Computed values

Compound & Space group & Method & Remark & Result & experiment \\
\hline
ordered Cd₀.₅Zn₀.₅SnO₃ & R3 & MACE-MPA-0 (machine-learned potential) & - & Voigt–Reuss–Hill shear modulus 35.54 GPa; VRH Young's modulus 97.65 GPa; stiffness matrix element C11 248.1 GPa; stiffness matrix element C12 124.5 GPa; stiffness matrix element C13 74.85 GPa; stiffness matrix element C33 162.0 GPa & - \\
LiNaNb2O6 & Pmm2 & MACE-MPA-0 (machine-learned potential) & - & Voigt–Reuss–Hill shear modulus 43.30 GPa; VRH Young's modulus 108.4 GPa; ν_VRH 0.251; aggregate compressional wave velocity V_P 5.814 km s⁻¹; polycrystalline transverse sound velocity 3.350 km s⁻¹; elastic-constant Debye temperature T_D 466.1 K & - \\
CaAs₂O₆ & P-31m & PET-OMAD-S (machine-learned potential) & - & Voigt–Reuss–Hill shear modulus 62.04 GPa; VRH Young's modulus 158.8 GPa; stiffness matrix element C11 291.0 GPa; stiffness matrix element C12 118.2 GPa; stiffness matrix element C13 56.39 GPa; stiffness matrix element C33 138.9 GPa & - \\
SnPt3S6Se2 & P3m1 & MACE-MPA-0+D3(BJ) (machine-learned potential) & - & Voigt–Reuss–Hill shear modulus 22.98 GPa; VRH Young's modulus 59.94 GPa; stiffness matrix element C11 159.7 GPa; stiffness matrix element C12 65.47 GPa; stiffness matrix element C13 35.45 GPa; stiffness matrix element C33 32.83 GPa & - \\
PbZrF₆ & Fm-3m & LDA & - & Voigt–Reuss–Hill shear modulus 16.99 GPa; VRH Young's modulus 46.37 GPa; stiffness matrix element C11 149.4 GPa; stiffness matrix element C12 10.96 GPa; stiffness matrix element C44 2.83 GPa & - \\
Co6Zn3SiGe2 & Cmmm & MACE-MPA-0 (machine-learned potential) & - & Voigt–Reuss–Hill shear modulus 71.41 GPa; VRH Young's modulus 189.7 GPa; highest zone-center phonon frequency of the computed cell 314.2 cm^-1; ΔE_mix vs. P4/mmm Co₂ZnSi and P4/mmm Co₂ZnGe 7.010 meV/atom; ν_VRH 0.328; aggregate compressional wave velocity V_P 5.703 km s⁻¹ & - \\
Hg5SeTe4 & I-4 & PBEsol & - & Voigt–Reuss–Hill shear modulus 14.20 GPa; VRH Young's modulus 38.42 GPa; stiffness matrix element C11 58.90 GPa; stiffness matrix element C12 33.52 GPa; stiffness matrix element C13 38.41 GPa; stiffness matrix element C33 54.30 GPa & - \\
ZrSn3S6Se2 & C2/m & PET-OMat-S (machine-learned potential) & - & Voigt–Reuss–Hill shear modulus 22.13 GPa; VRH Young's modulus 54.76 GPa; ν_VRH 0.237; aggregate compressional wave velocity V_P 3.830 km s⁻¹; polycrystalline transverse sound velocity 2.248 km s⁻¹; elastic-constant Debye temperature T_D 253.0 K & - \\
CuGeNO & Pmc2₁ & MACE-MPA-0 (machine-learned potential) & - & Voigt–Reuss–Hill shear modulus 31.72 GPa; VRH Young's modulus 79.61 GPa; ν_VRH 0.255; aggregate compressional wave velocity V_P 4.403 km s⁻¹; polycrystalline transverse sound velocity 2.525 km s⁻¹; elastic-constant Debye temperature T_D 347.6 K & - \\
Mg₃Hg₃S₄Te₂ & P3m1 & MACE-MPA-0 (machine-learned potential) & - & Voigt–Reuss–Hill shear modulus 14.58 GPa; VRH Young's modulus 39.04 GPa; stiffness matrix element C11 63.03 GPa; stiffness matrix element C12 33.81 GPa; stiffness matrix element C13 25.58 GPa; stiffness matrix element C33 67.60 GPa & - \\
Ga₇N₃As₄ & R3 & PET-OMat-S (machine-learned potential) & - & Voigt–Reuss–Hill shear modulus 55.67 GPa; VRH Young's modulus 138.0 GPa; stiffness matrix element C11 174.6 GPa; stiffness matrix element C12 50.73 GPa; stiffness matrix element C13 38.94 GPa; stiffness matrix element C33 187.8 GPa & - \\
Al₂NP & P-4m2 & PET-OMat-S (machine-learned potential) & - & Voigt–Reuss–Hill shear modulus 61.59 GPa; VRH Young's modulus 157.7 GPa; stiffness matrix element C11 226.2 GPa; stiffness matrix element C12 58.78 GPa; stiffness matrix element C13 96.64 GPa; stiffness matrix element C33 137.1 GPa & - \\
LuZrSbO₆ & P312 & PBEsol & - & Voigt–Reuss–Hill shear modulus 74.58 GPa; VRH Young's modulus 192.9 GPa; stiffness matrix element C11 294.1 GPa; stiffness matrix element C12 139.5 GPa; stiffness matrix element C13 107.1 GPa & - \\
ordered AlTe₀.₅Se₀.₂₅S₀.₂₅ & R3m & PET-MAD-S 1.6+D3(BJ) (machine-learned potential) & - & Voigt–Reuss–Hill shear modulus 17.10 GPa; VRH Young's modulus 41.51 GPa; stiffness matrix element C11 84.08 GPa; stiffness matrix element C12 20.34 GPa; stiffness matrix element C13 8.12 GPa; stiffness matrix element C33 22.51 GPa & - \\
ordered TiAuIn₁.₅Ga₀.₅ & Fmmm & PET-MAD-S 1.6 (machine-learned potential) & - & Voigt–Reuss–Hill shear modulus 34.97 GPa; VRH Young's modulus 93.37 GPa; highest zone-center phonon frequency of the computed cell 235.2 cm^-1; ΔE_mix vs. P4/mmm TiAuIn₂ and P4/mmm TiAuGa₂ 24.73 meV/atom; ν_VRH 0.335; aggregate compressional wave velocity V_P 3.718 km s⁻¹ & - \\
rock-salt YS & - & PET-OMAD-S (machine-learned potential) & - & Voigt–Reuss–Hill shear modulus 40.73 GPa; VRH Young's modulus 107.1 GPa; stiffness matrix element C11 244.8 GPa; stiffness matrix element C12 21.95 GPa; stiffness matrix element C44 17.50 GPa; ν_VRH 0.315 & shear modulus = 48.88 GPa (single crystal, isotropic average of ultrasonic single-crystal elastic constants), Young's modulus = 125.5 GPa (single crystal, isotropic average of ultrasonic single-crystal elastic constants), C11 = 250 GPa, C12 = 20 GPa, C44 = 30 GPa, Poisson's ratio = 0.284 (single crystal, isotropic average of ultrasonic single-crystal elastic constants) \\
ilmenite-type CuVO₃ & R-3 & PBEsol & - & Voigt–Reuss–Hill shear modulus 41.19 GPa; VRH Young's modulus 114.6 GPa; stiffness matrix element C11 301.6 GPa; stiffness matrix element C12 160.3 GPa; stiffness matrix element C13 116.7 GPa & - \\
Cu₂CdSnSe₂Te₂ & Fmm2 & PET-OMat-S (machine-learned potential) & - & Voigt–Reuss–Hill shear modulus 18.53 GPa; VRH Young's modulus 49.20 GPa; ν_VRH 0.328; aggregate compressional wave velocity V_P 3.563 km s⁻¹; polycrystalline transverse sound velocity 1.804 km s⁻¹; elastic-constant Debye temperature T_D 198.0 K & - \\
ZnHg₅Se₄Te₂ & P3m1 & PBEsol & - & Voigt–Reuss–Hill shear modulus 14.08 GPa; VRH Young's modulus 38.46 GPa; stiffness matrix element C11 64.98 GPa; stiffness matrix element C12 40.57 GPa; stiffness matrix element C13 34.25 GPa; stiffness matrix element C33 84.41 GPa & - \\
Ag2GeSe2Te & Cmc21 & PET-OMat-S (machine-learned potential) & - & Voigt–Reuss–Hill shear modulus 12.59 GPa; VRH Young's modulus 34.34 GPa; ν_VRH 0.364; aggregate compressional wave velocity V_P 3.247 km s⁻¹; polycrystalline transverse sound velocity 1.502 km s⁻¹; elastic-constant Debye temperature T_D 165.0 K & - \\
SrAuCuSi₂ & I-4m2 & PET-OMAD-S (machine-learned potential) & - & Voigt–Reuss–Hill shear modulus 51.84 GPa; VRH Young's modulus 130.7 GPa; stiffness matrix element C11 159.5 GPa; stiffness matrix element C12 36.24 GPa; stiffness matrix element C13 65.99 GPa; stiffness matrix element C33 168.4 GPa & - \\
cubic Mg₂Ge & - & PET-OMAD-S (machine-learned potential) & - & Voigt–Reuss–Hill shear modulus 35.30 GPa; VRH Young's modulus 85.25 GPa; stiffness matrix element C11 95.55 GPa; stiffness matrix element C12 25.04 GPa; stiffness matrix element C44 35.34 GPa; ν_VRH 0.207 & shear modulus = 46.9 GPa (single crystal, isotropic average of measured single-crystal elastic constants), C11 = 117.9 GPa, C12 = 23 GPa (sound velocities), C44 = 47 GPa (single crystal, 298 K, adiabatic) \\
ordered CaCd₀.₅Zn₀.₅O₂ & I-42m & PET-OMat-S (machine-learned potential) & doubtful: it relaxed to a cell whose proportions differ from the given one's by over 8% & Voigt–Reuss–Hill shear modulus 21.50 GPa; VRH Young's modulus 59.61 GPa; stiffness matrix element C11 117.0 GPa; stiffness matrix element C12 82.35 GPa; stiffness matrix element C13 81.53 GPa; stiffness matrix element C33 85.12 GPa & - \\
Hf₂N₂Se & Immm & MACE-MPA-0 (machine-learned potential) & - & Voigt–Reuss–Hill shear modulus 51.71 GPa; VRH Young's modulus 133.2 GPa; ν_VRH 0.288; aggregate compressional wave velocity V_P 4.452 km s⁻¹; polycrystalline transverse sound velocity 2.431 km s⁻¹; elastic-constant Debye temperature T_D 310.3 K & - \\
MnCd₃Se₄ & P-42m & PBEsol & - & Voigt–Reuss–Hill shear modulus 14.86 GPa; VRH Young's modulus 40.76 GPa; stiffness matrix element C11 64.64 GPa; stiffness matrix element C12 47.17 GPa; stiffness matrix element C13 47.01 GPa; stiffness matrix element C33 64.25 GPa & - \\
ordered Ba₀.₅Sr₀.₅Zn₂O₃ & C2/m & PBEsol & - & Voigt–Reuss–Hill shear modulus 55.59 GPa; VRH Young's modulus 145.6 GPa; highest zone-center phonon frequency of the computed cell 570.4 cm^-1; ΔE_mix vs. Immm SrZn₂O₃ and Immm BaZn₂O₃ 8.261 meV/atom; ν_VRH 0.310; aggregate compressional wave velocity V_P 5.632 km s⁻¹ & - \\
HfVN₂ & I4₁/amd & SevenNet-0 (machine-learned potential) & not the ground state & Voigt–Reuss–Hill shear modulus 56.02 GPa; VRH Young's modulus 157.5 GPa; stiffness matrix element C11 393.0 GPa; stiffness matrix element C12 205.8 GPa; stiffness matrix element C13 220.4 GPa; stiffness matrix element C33 421.9 GPa & - \\
Al₂Ge₂O₇ & C2/m & SevenNet-0 (machine-learned potential) & - & Voigt–Reuss–Hill shear modulus 56.57 GPa; VRH Young's modulus 152.5 GPa; ν_VRH 0.348; aggregate compressional wave velocity V_P 7.548 km s⁻¹; polycrystalline transverse sound velocity 3.647 km s⁻¹; elastic-constant Debye temperature T_D 548.0 K & - \\
LiAl₂S₃I & Cm & PET-MAD-S 1.6 (machine-learned potential) & - & Voigt–Reuss–Hill shear modulus 19.40 GPa; VRH Young's modulus 48.71 GPa; ν_VRH 0.255; aggregate compressional wave velocity V_P 4.561 km s⁻¹; polycrystalline transverse sound velocity 2.614 km s⁻¹; elastic-constant Debye temperature T_D 300.9 K & - \\
CsCl-type CsI & Pm-3m & PBEsol & - & Voigt–Reuss–Hill shear modulus 7.94 GPa; VRH Young's modulus 19.75 GPa; stiffness matrix element C11 24.97 GPa; stiffness matrix element C12 6.78 GPa; stiffness matrix element C44 7.25 GPa & shear modulus = 7.1 GPa (cubic, 293 K, polycrystal average from single-crystal data), Young's modulus = 18 GPa (cubic, polycrystal, 293 K), C11 = 24.6 GPa (B2, single crystal, 298 K), C12 = 6.61 GPa (CsCl type, single crystal, 298 K, adiabatic), C44 = 6.29 GPa (CsCl type, single crystal, 298 K, adiabatic) \\
Ca₄PCl₅ & C2/m & r2SCAN & - & Voigt–Reuss–Hill shear modulus 15.26 GPa; VRH Young's modulus 38.01 GPa; ν_VRH 0.245; aggregate compressional wave velocity V_P 4.508 km s⁻¹; polycrystalline transverse sound velocity 2.619 km s⁻¹ & - \\
ordered Cd₀.₅Zn₀.₅Se₀.₂₅S₀.₇₅ & C2 & Stillinger-Weber (force field) & - & Voigt–Reuss–Hill shear modulus 36.04 GPa; VRH Young's modulus 92.31 GPa; ν_VRH 0.281; aggregate compressional wave velocity V_P 4.970 km s⁻¹; polycrystalline transverse sound velocity 2.744 km s⁻¹; elastic-constant Debye temperature T_D 320.0 K & - \\